Compound	Symmetry	System	Theory	Theoretical smallest direct gap [eV]	lab value
GaAlNAs	R3m, rhombohedral	(11-20) slab, 3.6 Å thick layer	PBEsol	2.232	-
carobbiite (potassium fluoride)	-	(110) slab, 16.9 Å thick layer	PBE+D3(BJ)	4.714	bulk KF (Fm-3m): band gap 10.9 eV